DFT results

compound  symmetry  case  experiment  method  remark  theoretical least direct gap [eV]
orthorhombic Ca₂Ge (dicalcium germanide)  Pnma  -  -  DFT (PBEsol)  -  0.22
Ag2GeS3  Cmc21  on the r2SCAN structure  smallest direct gap = 2.13 eV (powder, UV-vis diffuse reflectance)  HSE06 with spin-orbit coupling  -  1.78
monoclinic CsSbS₂  P2₁/c  lattice parameters and atomic positions from r2SCAN+rVV10  -  LC-ωPBE  -  7.32
orthorhombic Ga₂Ru  Fddd  -  -  DFT (r2SCAN)  -  1.12
orthorhombic CsSnI₃ (cesium tin triiodide)  Pnma  -  -  HSE06+D3  it relaxed far from the starting structure  1.02
half-Heusler NiHoSb  -  r2SCAN-optimized structure  -  LC-ωPBE  4f levels left out  5.10
β-cadmium tellurite  -  -  -  hybrid DFT (HSE06)  -  3.98
GaAs (gallium(III) arsenide)  -  r2SCAN-optimized structure  band gap = 1.42 eV (zincblende, 300 K, spectroscopic ellipsometry)  G₀W₀@HSE06  -  1.66
triclinic WOF₄ (tungsten oxide tetrafluoride)  P1̄  -  -  r2SCAN0  -  7.60
tetragonal FeGa₃ (iron trigallide)  P4₂/mnm  -  -  vdW-DF3-opt2  -  0.67
CaCl2-type CaBr2  Pnnm  -  -  optB88-vdW  -  4.50
monoclinic BiTl₂P₂S₇  C2/c  lattice parameters and atomic positions from r2SCAN+rVV10  -  hybrid DFT (HSE06)  -  2.89
chromite (FeCr₂O₄)  -  -  FeCr2O4 (Fddd): band gap = 2.5 eV (single crystal, 10 K, optical conductivity onset from reflectivity)  r2SCANh  -  2.24
spinel mercury indium sulfide  -  r2SCAN-optimized structure  smallest direct gap = 1.75 eV (optical reflection)  an optimally tuned hybrid with spin-orbit coupling  -  1.77
α-beryllium sulphate  -  -  -  HSE06+D3  -  9.53
cubic ZnLi₂Ge  F4̄3m  r2SCAN-optimized structure  -  DD-r2SCANH with spin-orbit coupling  -  1.11